Calculated properties

| crystal | symmetry | system | method | remark | result | lab value |
|---|---|---|---|---|---|---|
| CoCu2Ag | P2/m | - | PBE | - | crystal density 9.182 g cm⁻³; average nearest-neighbor distance 2.620 angstrom; cell parameter a 4.621 angstrom; lattice parameter b 2.620 angstrom; lattice parameter c 4.670 angstrom; conventional unit cell angle β 110.0 ° | - |
| TiHfNi2O6 | R3, no. 146 | +1.6% biaxial strain in the (0001) plane | PBEsol+U | - | maximum local spin moment 1.800 Bohr magnetons | - |
| WVN2 | Pmn2_1, no. 31 | +1.5% biaxial strain in the (001) plane | PBEsol | - | volume per atom 11.3 Å^3/atom | - |
| Pb2SeTe | P4mm, no. 99 | -0.5% uniaxial strain along [001] | PBEsol | - | E_strain 0.210 meV/atom; tension-positive uniaxial stress -0.417 GPa | - |
| Mo3WS3Te5 | Pm, no. 6 | at 4 GPa | vdW-DF | - | volume per atom 23.3 Å^3/atom | - |
| RuAgK2F6 | Fm-3m, no. 225 | - | PBE | - | total magnetic moment per atom 0.10 Bohr magnetons per atom | - |
| IrLaGe | I4_1md, no. 109 | +0.8% uniaxial strain along [001] | r2SCAN | - | volume per atom 22.7 Å^3/atom | - |
| cubic perovskite MgCsF3 | - | - | PET-OMat-S (machine-learned potential) | - | B0 64 GPa | - |
| VScSi2 | Pmc2_1, no. 26 | - | PBEsol | - | longest center-to-vertex distance in the V coordination polyhedron 2.722 angstrom | - |
| NbS2 | - | isolated sheet, +3% biaxial strain in its plane | GFN1-xTB (tight binding) | - | lowest optical phonon frequency at Γ (imaginary shown as negative) 166.8 1/cm | - |
| Be2KBO3F2 | R32, no. 155 | +1.6% uniaxial strain along [11-20], other dimensions held | mBJ | - | electron effective mass 0.69 m₀ | - |
| TiZrSrBaO6 | Pmm2, no. 25 | - | PBEsol | - | formation enthalpy -3.30 eV atom⁻¹ | - |
| 1T-HfSe2 | - | - | optB88-vdW | - | lowest optical phonon frequency at Γ (imaginary shown as negative) 91.83 1/cm | - |
| RbCl | Pm-3m | +3.6% uniaxial strain along [110], other dimensions held | HSE06@PBE | - | calculated energy gap 6.21 eV | unstrained RbCl (Fm-3m): band gap = 8.3 eV |
| AuSn2 | I4/mmm | - | PBEsol | - | volume per atom 23.0 Å^3/atom | AuSn2 (Pbca): volume = 23.72 Å³/atom (diffraction) |
| AlGaInAs3 | P3m1, no. 156 | - | GW (G0W0 from PBE) | - | calculated energy gap 0.63 eV | - |
| KCuCoF5 | Imma | - | PBE+U | - | calculated band gap on the k-point mesh, which may exceed the true gap (0 if below 0.1 eV) 0.59 eV | - |
| Al4P3Sb | R3m, no. 160 | -2% uniaxial strain along [0001] | PBE | - | E_strain 3.831 meV/atom; tension-positive uniaxial stress -2.626 GPa | - |
| TiMnO3 | Imma, no. 74 | - | LDA | not the ground state | total magnetic moment per atom 1.00 Bohr magnetons per atom | - |
| InSc5N6 | P2/m, no. 10 | - | PBE | - | calculated lowest direct band-gap energy E_dir 0.537 eV | - |
| L12 Ru3Nb | - | - | r2SCAN+rVV10 | - | volume per atom 14.5 Å^3/atom | - |
| Sn2GeC | Cm, no. 8 | - | PET-MAD-S 1.6 (machine-learned potential) | - | lowest optical phonon frequency at Γ (imaginary shown as negative) -216.6 1/cm | - |
| GaTa2Sc2As | F222, no. 22 | -0.8% biaxial strain in the (010) plane | PBE | - | E_strain 1.648 meV/atom; ⟨σ∥⟩ (tension positive) -1.863 GPa | - |
| half-Heusler NiErSb | - | - | r2SCAN | - | total magnetic moment per atom 1.00 Bohr magnetons per atom | - |
| SnAl4O8 | C2/m, no. 12 | +0.75% biaxial strain in the (001) plane | PBEsol | - | longest center-to-vertex distance in the Al coordination polyhedron 2.039 angstrom; εzz (z normal to the (001) plane) -0.454 % | - |
| HfSi5N8 | R-3m, no. 166 | - | PBEsol | - | electron effective mass 0.45 m₀ | - |
| In3Ga3Se4Te2 | - | sheet | PBE | - | cell parameter a 4.052 angstrom; lattice parameter b 21.01 angstrom; average nearest-neighbor distance 2.588 angstrom; thickness d from the bottommost to the topmost atom 5.386 angstrom | - |
| In4Se3S | P3m1, no. 156 | - | PBE+D3(BJ) | - | lowest optical phonon frequency at Γ (imaginary shown as negative) 15.90 1/cm | - |
| Ga5As4Sb | R3m, no. 160 | -1% biaxial strain in the (10-10) plane | PBE | - | E_strain 2.045 meV/atom; ⟨σ∥⟩ (tension positive) -1.233 GPa | - |
| W2SrBaO8 | I-4, no. 82 | +2.25% biaxial strain in the (001) plane | PBEsol | - | volume per atom 15.9 Å^3/atom | - |
| PbSi5 | P3m1, no. 156 | - | PBEsol | - | formation enthalpy 0.23 eV atom⁻¹ | - |
| GaAuTe2 | C2/m, no. 12 | - | MACE-MPA-0 (machine-learned potential) | - | formation enthalpy -0.15 eV atom⁻¹ | - |